First-principles data

r²SCAN+rVV10 predicts that K2 Pb2 Te3 [C2/c, no. 15] has a shear modulus of 8 GPa and a Young's modulus E of 21 GPa.
DFT (r2SCAN) gives Co2 O5 Sr2 [Cc, no. 9] a shear modulus of 46 GPa and a Young's modulus E of 121 GPa.
DFT (r2SCAN) gives As24 N8 Ru1 Sn15 Zn16 [P1, no. 1] a shear modulus of 39 GPa and a Young's modulus E of 101 GPa.
DFT (r2SCAN) predicts that hexagonal Laves phase MgCo$_{2}$ has a shear modulus of 56 GPa and a Young's modulus E of 146 GPa.
r²SCAN+rVV10 predicts that Ge1 K3 Te3 [C2/c, no. 15] has a shear modulus of 10 GPa and a Young's modulus E of 24 GPa.
r²SCAN+rVV10 gives Mg4 Ni1 Rh1 [I422, no. 97] a shear modulus of 32 GPa and a Young's modulus E of 83 GPa.
DFT (r2SCAN) predicts that FeCr8Mo7F48 [R-3] has a shear modulus of 32 GPa and a Young's modulus E of 71 GPa.
DFT (r2SCAN) gives Cr2 O7 Si2 [C2/m, no. 12] a shear modulus of 89 GPa and a Young's modulus E of 233 GPa.
DFT (r2SCAN) predicts that Zr$_{2}$SnC MAX phase [P6$_{3}$/mmc, no. 194] has a shear modulus of 87 GPa and a Young's modulus E of 215 GPa. When it is measured, the Young's modulus is 178 GPa.
DFT (r2SCAN) gives Zn2SnSe4 [I-4] a shear modulus of 23 GPa and a Young's modulus E of 58 GPa.
r²SCAN+rVV10 predicts that Ag1 Cd1 Sr2 [Amm2, no. 38] has a shear modulus of 11 GPa and a Young's modulus E of 30 GPa.
DFT (r2SCAN) predicts that Be1 Co2 Si1 [P4/mmm, no. 123] has a shear modulus of 128 GPa and a Young's modulus E of 325 GPa.